{"compound": "Ga2AsI", "space_group": "Cm", "system": "two-dimensional (2D) nanosheet, 1-layer", "method": "rVV10", "ionization potential [eV]": 4.94}
{"compound": "rhombohedral germanium telluride", "system": "Ga_Ge, substituted fraction x = 1/16", "method": "r²SCAN", "remark": "doubtful: it includes the strain energy of another functional's geometry", "substitution energy [eV]": -0.23}
{"compound": "WNb", "space_group": "Cmmm", "method": "WC", "remark": "doubtful: it includes the strain energy of another functional's geometry", "formation energy [eV per atom]": -0.05}
{"compound": "hcp silver", "space_group": "P6_3/mmc", "system": "Si_Ag, substituted fraction x = 1/36", "method": "LDA", "density of states within about 0.4 eV of the Fermi level [states/eV per atom]": 0.275}
{"compound": "γ-Ba4Ta2O9", "space_group": "P6_3/m", "system": "La_Ba (site 3 of 3), substituted fraction x = 1/8", "method": "PBE", "remark": "doubtful", "net spin moment of the cell [μB]": 0.249, "largest spin moment on one atom [μB]": 0.048}
{"compound": "HfVO4", "system": "(010)-oriented film, ~13 Å slab cut parallel to {110} of the tetragonal parent structure, with Se occupying the outermost O sites", "method": "LDA", "net magnetic moment [μB per atom]": 0.18}
{"compound": "titanium diselenide (TiSe2)", "system": "two-dimensional (2D) nanosheet", "method": "r²SCAN", "density of states within about 0.4 eV of the Fermi level [states/eV per atom]": 0.193}
{"compound": "La4CuPtO8", "space_group": "Cmmm", "method": "PBEsol", "mean distance from Pt to its 4 nearest neighbours [Å]": 2.025}
{"compound": "orthorhombic perovskite sodium antimonate", "method": "r²SCAN", "volume [Å³ per atom]": 11.3, "expt.": "volume 11.21 Å³/atom (diffraction)"}
{"compound": "Hf2ZrSe3S3", "system": "two-dimensional (2D) nanosheet", "method": "WC", "remark": "doubtful", "ionization potential [eV]": 6.03}
{"compound": "BiSbSeTe2", "system": "neutral V_Sb (next to 6 Te) in a sheet, 20-atom host supercell", "method": "PBE", "height between the outermost atoms [Å]": 7.394, "mean outward shift of the defect site's first shell of neighbours [Å]": -0.453, "largest shift of a host atom [Å]": 2.433}
{"compound": "TiVMnCo", "space_group": "P4mm", "method": "PBE", "net magnetic moment [μB per atom]": 0.22}
{"compound": "arsenolamprite (arsenic)", "method": "PBE+D3(BJ)", "density of states within about 0.2 eV of the Fermi level [states/eV per atom]": 0.088}
{"compound": "Sn6Ge5Si", "space_group": "P1", "method": "PBE", "density of states within about 0.4 eV of the Fermi level [states/eV per atom]": 0.107}
{"compound": "Sr2Pd4BiAsP2", "space_group": "Amm2", "method": "SCAN", "volume [Å³ per atom]": 20.2}
{"compound": "Na2Sb4O11", "space_group": "R-3c", "system": "neutral V_O (site 3 of 3), 34-atom simulation cell, with respect to the elemental phases", "method": "r²SCAN", "formation energy [eV]": 3.68}